Pt2GaBi (Pmmn), under biaxial strain of -1% in the (001) plane by PET-OMat-S (machine-learned potential) → volume 20.3 Å^3/atom
fcc Sc by PBE → volume 24.7 Å^3/atom; vs observed: volume = 23.41 Å³/atom (diffraction)